Within PW91, zirconium(II) chloride (ZrCl2) in Fm-3m is found to have a density of states within about 0.2 eV of the Fermi level of 1.865 states/eV per atom and a mean Fermi velocity of 1.428 10⁵ m/s. Within LDA (VWN), rhombohedral elemental antimony in R-3m (-1% uniaxial strain parallel to [1-100]) (remark: doubtful) is found to have a density of states within about 0.2 eV of the Fermi level of 0.085 states/eV per atom. Within LDA, ordered Hf0.75Ti0.25N in P4/mmm (fixed Hf3ZrN4 cell) is found to have a density of states within about 0.2 eV of the Fermi level of 0.358 states/eV per atom. Within PBEsol, Pd3Cu3Sn2 in P-6m2 (on the lattice of Ni3Cu3Sn2) is found to have a density of states within about 0.2 eV of the Fermi level of 0.371 states/eV per atom. Within PBEsol, columbium carbide (NbC) in P-6m2 is found to have a density of states within about 0.2 eV of the Fermi level of 0.812 states/eV per atom, a mean Fermi velocity of 3.683 10⁵ m/s, a shear modulus (Hill average) of 105.7 GPa, a Young's modulus (Hill average) of 282.4 GPa, an elastic constant C11 of 478.2 GPa and an elastic constant C12 of 178.9 GPa. In experiments on NbC (Fm-3m), the shear modulus is 182 GPa and the Young's modulus is 580 GPa. Within LDA, AlB2-type VB2 in P6/mmm (at 15 GPa) is found to have a density of states within about 0.2 eV of the Fermi level of 0.359 states/eV per atom and a mean Fermi velocity of 5.449 10⁵ m/s. rock-salt ZrN in Fm-3m (-2.25% biaxial strain in the (001) plane) was studied in PBEsol, where its density of states within about 0.2 eV of the Fermi level equals 0.313 states/eV per atom, its mean Fermi velocity equals 10.50 10⁵ m/s, its Drude plasma energy (mean over directions) equals 9.196 eV, its Drude plasma energy (in the basal plane) equals 9.308 eV, its Drude plasma energy (along c) equals 8.967 eV and its resistivity times mean free path, ρλ (mean over directions) equals 6.384 10⁻¹⁶ Ω m². In experiments on ZrN (Fm-3m), the plasma energy is 7.66 eV (film, 295 K, Drude-Lorentz fit to published optical spectra) and the plasma energy is 7.35 eV (film, 295 K, Drude-Lorentz fit to published optical spectra). TaVMoP3 in P3m1 (fixed TaNbMoP3 cell) was studied in PBEsol, where its density of states within about 0.2 eV of the Fermi level equals 0.447 states/eV per atom, its Drude plasma energy (mean over directions) equals 3.208 eV, its Drude plasma energy (in the basal plane) equals 3.296 eV, its Drude plasma energy (along c) equals 3.026 eV, its resistivity times mean free path, ρλ (mean over directions) equals 17.92 10⁻¹⁶ Ω m² and its resistivity times mean free path, ρλ (in the basal plane) equals 15.92 10⁻¹⁶ Ω m². Within PBEsol, bcc elemental tantalum (under 4.5 GPa pressure) is found to have a density of states within about 0.2 eV of the Fermi level of 1.276 states/eV per atom, a mean Fermi velocity of 6.275 10⁵ m/s, a Drude plasma energy (mean over directions) of 9.291 eV and a resistivity times mean free path, ρλ (mean over directions) of 4.055 10⁻¹⁶ Ω m². As measured, Ta (Im-3m) at ambient pressure has a plasma energy of 7.2 eV (295 K, Drude fit). Within revPBE, V in Im-3m (at 16 GPa) is found to have a density of states within about 0.2 eV of the Fermi level of 1.580 states/eV per atom, a mean Fermi velocity of 4.423 10⁵ m/s, a Drude plasma energy (mean over directions) of 9.052 eV and a resistivity times mean free path, ρλ (mean over directions) of 3.155 10⁻¹⁶ Ω m². When V (Im-3m) at ambient pressure is measured, the plasma energy is 5.29 eV (from infrared Drude fit, optical). BiIn2 in Fm-3m was studied in WC, where its density of states within about 0.2 eV of the Fermi level equals 0.673 states/eV per atom and its mean Fermi velocity equals 5.690 10⁵ m/s. Within r²SCAN+D3(BJ), TaRuCN in P3m1 is found to have a density of states within about 0.2 eV of the Fermi level of 0.323 states/eV per atom, a mean Fermi velocity of 6.301 10⁵ m/s, a Drude plasma energy (mean over directions) of 5.688 eV, a Drude plasma energy (in the basal plane) of 4.677 eV, a Drude plasma energy (along c) of 7.302 eV and a resistivity times mean free path, ρλ (mean over directions) of 11.43 10⁻¹⁶ Ω m². rutile-type ruthenia (under 6 GPa pressure) was studied in optB88-vdW, where its density of states within about 0.2 eV of the Fermi level equals 0.540 states/eV per atom. face-centered cubic titanium was studied in PBEsol, where its density of states within about 0.2 eV of the Fermi level equals 1.647 states/eV per atom, its mean Fermi velocity equals 3.559 10⁵ m/s, its Drude plasma energy (mean over directions) equals 6.028 eV and its resistivity times mean free path, ρλ (mean over directions) equals 5.266 10⁻¹⁶ Ω m². When Ti (P63/mmc) is measured, the plasma energy is 2.52 eV (Drude fit by eye to infrared optical constants). B2 cobalt monoaluminide was studied in PW91, where its density of states within about 0.2 eV of the Fermi level equals 0.407 states/eV per atom and its mean Fermi velocity equals 3.040 10⁵ m/s. TiGa2 in P6/mmm was studied in PBE, where its density of states within about 0.2 eV of the Fermi level equals 0.880 states/eV per atom, its mean Fermi velocity equals 2.697 10⁵ m/s, its spin polarisation near the Fermi level equals 28.42 % and its largest spin moment on one atom equals 0.229 μB. Within PBE, MoZr3N4 in P-6m2 is found to have a density of states within about 0.2 eV of the Fermi level of 0.551 states/eV per atom. Within PBEsol, ordered Sn0.25Si0.75 in R3m (fixed GeSi3 cell) is found to have a density of states within about 0.2 eV of the Fermi level of 0.094 states/eV per atom. Within LDA, TiTaC2 in R-3m is found to have a density of states within about 0.2 eV of the Fermi level of 0.287 states/eV per atom and a mean Fermi velocity of 6.857 10⁵ m/s. Within PBEsol, Ru2Ti3 in I4/mmm is found to have a density of states within about 0.2 eV of the Fermi level of 0.493 states/eV per atom, a shear modulus (Hill average) of 103.3 GPa, a Young's modulus (Hill average) of 264.5 GPa, an elastic constant C11 of 397.3 GPa, an elastic constant C12 of 99.83 GPa and an elastic constant C13 of 118.2 GPa. Within PBEsol, elemental gallium (Ga) in Cmce (-0.5% uniaxial strain parallel to [100]) is found to have a density of states within about 0.2 eV of the Fermi level of 0.213 states/eV per atom, a mean Fermi velocity of 7.947 10⁵ m/s, a Drude plasma energy (mean over directions) of 6.333 eV and a resistivity times mean free path, ρλ (mean over directions) of 15.14 10⁻¹⁶ Ω m². AlB2-type YB2 in P6/mmm was studied in PBE, where its density of states within about 0.2 eV of the Fermi level equals 0.327 states/eV per atom, its mean Fermi velocity equals 6.012 10⁵ m/s, its Drude plasma energy (mean over directions) equals 5.195 eV, its Drude plasma energy (in the basal plane) equals 5.395 eV, its Drude plasma energy (along c) equals 4.772 eV and its resistivity times mean free path, ρλ (mean over directions) equals 11.52 10⁻¹⁶ Ω m². Within LAK, D022-TiGa3 is found to have a density of states within about 0.2 eV of the Fermi level of 0.314 states/eV per atom and a mean Fermi velocity of 6.293 10⁵ m/s. Within MS2, CsCl-type MgPd in Pm-3m (+2% biaxial strain in the (001) plane) is found to have a density of states within about 0.2 eV of the Fermi level of 0.323 states/eV per atom and a mean in-plane stress, positive in tension of 0.205 GPa.